Simulation summary

Formula	Symmetry	Case	Method	Result	experiment
Ag2Al2Se2TeS	P1	at 2 GPa	r2SCAN	lattice constant a 5.830 Å; lattice constant b 6.127 Å; lattice constant c 6.801 Å; density 5.061 g/cm³; mean distance to the nearest neighbour 2.396 Å; shortest distance from S to its first shell of neighbours 2.260 Å	-
Cs3LaSc2S6	Cm	-	r2SCAN	lattice constant a 6.966 Å; lattice constant b 12.06 Å; lattice constant c 8.399 Å; density 4.017 g/cm³; mean distance to the nearest neighbour 2.848 Å; β of the conventional cell 106.1 °	-
monoclinic Ga₂Mg₂CaN₄	#8	-	r2SCAN	lattice constant a 11.35 Å; lattice constant b 3.291 Å; lattice constant c 8.157 Å; density 4.200 g/cm³; mean distance to the nearest neighbour 2.034 Å; β of the conventional cell 132.5 °	-
monoclinic Al₅Ag	#12	-	r2SCAN	lattice constant a 4.970 Å; lattice constant b 2.855 Å; lattice constant c 13.66 Å; density 4.159 g/cm³; mean distance to the nearest neighbour 2.808 Å; mean distance from Ag to its 12 nearest neighbours 2.839 Å	-
SrNiGa3	I4mm	-	r2SCAN	lattice constant a 4.297 Å; lattice constant c 10.36 Å; density 6.175 g/cm³; mean distance to the nearest neighbour 2.569 Å	-
orthorhombic Zn₃BeSeTe₃	#25	-	r2SCAN	lattice constant a 4.153 Å; lattice constant b 8.373 Å; lattice constant c 5.861 Å; density 5.433 g/cm³; mean distance to the nearest neighbour 2.479 Å; mean distance from Te to its 4 nearest neighbours 2.596 Å	-
rhombohedral Zn₂SSe	#160	-	r2SCAN	lattice constant a 3.907 Å; lattice constant c 19.16 Å; density 4.757 g/cm³; mean distance to the nearest neighbour 2.361 Å; shortest distance from S to its first shell of neighbours 2.328 Å; longest distance from S to its first shell of neighbours 2.367 Å	-
rhombohedral Cd₃Mg₂SSe₄	#160	-	r2SCAN	lattice constant a 4.244 Å; lattice constant c 52.07 Å; density 4.501 g/cm³; mean distance to the nearest neighbour 2.582 Å; shortest distance from Mg to its first shell of neighbours 2.535 Å; longest distance from Mg to its first shell of neighbours 2.579 Å	-
Ga2Al3N5	R3m	-2.4% biaxial strain in the (0001) plane	r2SCAN	lattice constant a 3.052 Å; lattice constant c 38.67 Å; density 4.637 g/cm³; mean distance to the nearest neighbour 1.879 Å; shortest distance from N to its first shell of neighbours 1.870 Å; longest distance from N to its first shell of neighbours 1.952 Å	-
orthorhombic TiSe	#62	-	r2SCAN	lattice constant a 6.457 Å; lattice constant b 3.480 Å; lattice constant c 6.238 Å; density 6.010 g/cm³; mean distance to the nearest neighbour 2.531 Å	a = 6.462, b = 3.494, c = 6.222 Å (diffraction, on the paper's own axes)
tetragonal ReK₂RbO₄	#82	+1.6% (001) biaxial strain	HSE06	lattice constant a 6.376 Å; lattice constant c 7.879 Å; density 4.290 g/cm³; mean distance to the nearest neighbour 2.175 Å; shortest distance from Re to its first shell of neighbours 1.811 Å; longest distance from Re to its first shell of neighbours 1.811 Å	-
chalcopyrite InAgS₂	-	-4.5% (001) biaxial strain	r2SCAN	lattice constant a 5.627 Å; lattice constant c 12.09 Å; density 4.977 g/cm³; mean distance to the nearest neighbour 2.486 Å; shortest distance from S to its first shell of neighbours 2.473 Å; longest distance from S to its first shell of neighbours 2.524 Å	unstrained InAgS2 (chalcopyrite, I-42d): a = 5.828, c = 11.19 Å (298 K, low-temperature form), density 4.97 g/cm³
trigonal HgCd₃STe₃	#156	uniaxial [11-20] strain of -0.5%	r2SCAN	lattice constant a 4.526 Å; lattice constant c 14.79 Å; density 6.052 g/cm³; mean distance to the nearest neighbour 2.726 Å; shortest distance from Hg to its first shell of neighbours 2.812 Å; longest distance from Hg to its first shell of neighbours 2.831 Å	-
stannite-type SnMnCu₂S₄	-	-	r2SCAN	lattice constant a 5.485 Å; lattice constant c 10.80 Å; density 4.382 g/cm³; mean distance to the nearest neighbour 2.334 Å; shortest distance from Cu to its first shell of neighbours 2.304 Å; longest distance from Cu to its first shell of neighbours 2.304 Å	a = 5.52 Å (tetragonal), density 4.38 g/cm³ (tetragonal)
monoclinic NiV₅	#10	+1% (001) biaxial strain	r2SCAN	lattice constant a 3.026 Å; lattice constant b 4.222 Å; lattice constant c 6.201 Å; density 6.772 g/cm³; mean distance to the nearest neighbour 2.497 Å; shortest distance from Ni to its first shell of neighbours 2.497 Å	-
anhydrous copper nitroprusside (CuFeC₅N₆O)	-	-1.2% (001) biaxial strain	HSE06	lattice constant a 7.018 Å; lattice constant c 11.07 Å; density 1.703 g/cm³; mean distance to the nearest neighbour 1.234 Å; longest distance from N to its first shell of neighbours 1.152 Å; strain normal to the (001) plane 0.350 %	-
Pb4SnTe5	R-3m	-	r2SCAN	lattice constant a 4.596 Å; lattice constant c 56.37 Å; density 7.659 g/cm³; mean distance to the nearest neighbour 3.244 Å	-
trigonal GaCu₂ScO₄	#164	pressure: 4 GPa	r2SCAN	lattice constant a 3.065 Å; lattice constant c 11.41 Å; density 5.469 g/cm³; mean distance to the nearest neighbour 1.882 Å; shortest distance from O to its first shell of neighbours 1.822 Å; longest distance from O to its first shell of neighbours 2.017 Å	-
tetragonal MnRb₂Cl₅Br	#107	-	r2SCAN	lattice constant a 7.103 Å; lattice constant c 9.942 Å; density 3.198 g/cm³; mean distance to the nearest neighbour 2.582 Å	-
SrTa2O6	P4/mmm	-	HSE06	lattice constant a 3.927 Å; lattice constant c 7.955 Å; density 7.385 g/cm³; mean distance to the nearest neighbour 2.043 Å	-
tetragonal GaPt₂Zr₂Sb	#122	pressure: 4 GPa	HSE06	lattice constant a 6.221 Å; lattice constant c 12.42 Å; density 10.56 g/cm³; mean distance to the nearest neighbour 2.658 Å; shortest distance from Ga to its first shell of neighbours 2.679 Å; longest distance from Ga to its first shell of neighbours 2.679 Å	-
monoclinic NiMg₅O₆	#12	-	r2SCAN	lattice constant a 5.140 Å; lattice constant b 8.901 Å; lattice constant c 5.138 Å; density 4.139 g/cm³; mean distance to the nearest neighbour 2.094 Å; β of the conventional cell 109.5 °	-
tetragonal HfSrO₃	#140	-	r2SCAN	lattice constant a 5.743 Å; lattice constant c 8.294 Å; density 7.628 g/cm³; mean distance to the nearest neighbour 2.183 Å; shortest distance from O to its first shell of neighbours 2.074 Å; longest distance from O to its first shell of neighbours 2.077 Å	HfSrO3 (perovskite): density 7.74 g/cm³ (from unit-cell volume)
monoclinic Al₂ScYN₄	#10	-	r2SCAN	lattice constant a 5.352 Å; lattice constant b 3.123 Å; lattice constant c 5.409 Å; density 4.754 g/cm³; mean distance to the nearest neighbour 2.147 Å; β of the conventional cell 109.6 °	-